Simulation summary

According to DFT (r2SCAN), GdNi (space group Cmcm) has a spin moment of Gd of 7.16 μB and a spin moment of Ni of 0.17 μB. Measurements on it find an ordered moment of 0.12 μB (for Ni, roughly, spin and orbital parts together, opposite to the Gd moments, at 25 K, by x-ray magnetic circular dichroism, on a polycrystal).